Calculated properties

formula  symmetry  case  method  volume [Å^3/atom]  measured
WAlO4  C2/m  +1.2% biaxial strain in the (001) plane  GGA-PBEsol  10.1  unstrained WAlO4 (C2/m): volume 9.78 Å³/atom (diffraction)